{"formula": "monoclinic Pb2Rb2Te3", "sg": "C2/c, No. 15", "xc": "r2SCAN+rVV10", "theoretical band gap [eV]": 0.87}
{"formula": "NiZnSn", "sg": "F-43m", "xc": "r2SCAN", "bulk modulus [GPa]": 109}
{"formula": "Cu3HfTe4", "sg": "P-43m", "xc": "r2SCAN", "enthalpy of formation [eV per atom]": -0.40}
{"formula": "cubic As15In16Sn", "sg": "I-43m, No. 217", "case": "without spin polarization", "xc": "r2SCAN+rVV10", "enthalpy of formation [eV per atom]": -0.31}
{"formula": "monoclinic O5Pb3Ti", "sg": "P2_1/m, No. 11", "xc": "r2SCAN+rVV10, harmonic", "lowest zone-centre optical mode frequency calculated with r2SCAN (negative if imaginary) [1/cm]": 39, "frequency of the top phonon branch at Γ at the r2SCAN level, ignoring LO-TO splitting [1/cm]": 759, "min. cell-doubling phonon freq. (r2SCAN, imaginary as negative) [1/cm]": 21, "wavenumber of the largest imaginary mode at the r²SCAN level (written as negative, 0 if absent) [1/cm]": 0, "r²SCAN maximum phonon frequency ω_max [1/cm]": 845, "r²SCAN mean phonon frequency [1/cm]": 274}
{"formula": "triclinic Ba3BiCr4O32P8", "sg": "P1, No. 1", "xc": "r2SCAN+U", "ρ_calc [g/cc]": 4.18, "energy relative to competing phases [meV per atom]": 22}
{"formula": "tetragonal HfPt5Si", "sg": "P4/mmm, No. 123", "xc": "r2SCAN", "elongation ratio of the Wulff shape": 1, "particle flatness (Wulff model)": 1.17, "weighted surface energy of the Wulff shape [J/m²]": 1.95, "formation energy E_f of 5 nm NPs [eV per atom]": -0.788, "sphericity of the equilibrium crystal shape": 0.93}
{"formula": "La(CN2)F", "sg": "Cmcm", "xc": "r2SCAN+rVV10", "modulus of rigidity (G) [GPa]": 44, "elastic modulus [GPa]": 116}
{"formula": "4H-Ge", "sg": "P6_3/mmc, No. 194", "xc": "HSE06", "theoretical E_g^dir [eV]": 0.55}
{"formula": "Cd7Al8SnSb8Te8", "sg": "P1", "case": "(2-15) surface", "xc": "r2SCAN", "surface energy σ [J/m²]": 0.37}
{"formula": "monoclinic Bi2SbTe2", "sg": "C2/m, No. 12", "xc": "r2SCAN+D4", "ρ_calc [g/cc]": 7.71, "energy relative to competing phases [meV per atom]": 37}
{"formula": "USbTe", "sg": "P4/nmm", "case": "(001) surface", "xc": "r2SCAN+rVV10", "WF [eV]": 4.78}
{"formula": "monoclinic Ge6La4Mg7", "sg": "C2/m, No. 12", "xc": "r2SCAN", "atomic volume [A^3/atom]": 23.9, "expt.": "volume 23.76 Å³/atom (296 K, diffraction)"}
{"formula": "(01-12) trigonal As6BiK3Se12 surface", "sg": "P-3, No. 147", "xc": "r2SCAN", "surface energy σ [J/m²]": 0.16}
{"formula": "hexagonal Rh6Si4Tm", "sg": "P-6m2, No. 187", "xc": "r2SCAN", "bulk modulus [GPa]": 223}
{"formula": "orthorhombic Ag2BeO4Si", "sg": "Pca2_1, No. 29", "xc": "r2SCAN", "magnetization M [μB per atom]": 0.00}
{"formula": "Y2Mo4O15", "sg": "P21/c", "xc": "r2SCAN+U", "surface V_O formation energy [eV]": 3.63}
{"formula": "ZrTi2N2", "sg": "R-3m", "xc": "r2SCAN", "magnetization M [μB per atom]": 0.00}
{"formula": "monoclinic C6Nb5Zr", "sg": "C2/m, No. 12", "xc": "LDA", "bulk modulus [GPa]": 319}
{"formula": "monoclinic PtTeY4", "sg": "P2_1/m, No. 11", "case": "elements: metals", "xc": "r2SCAN", "lowest formation energy of an A_B + B_A antisite defect pair [eV]": 1.54}
{"formula": "(114) tetragonal Ge3NbTa4 surface", "sg": "I4/mcm, No. 140", "xc": "r2SCAN", "surface energy σ [J/m²]": 2.25}
{"formula": "(103) tetragonal BW2 surface", "sg": "I4/mcm, No. 140", "xc": "r2SCAN", "WF [eV]": 4.68}
{"formula": "cubic NTlZr3", "sg": "Pm-3m, No. 221", "case": "without spin polarization", "xc": "r2SCAN", "atomic volume [A^3/atom]": 18.4}
{"formula": "hexagonal GdNi2Zn3", "sg": "P6/mmm, No. 191", "xc": "r2SCAN", "bulk modulus [GPa]": 116}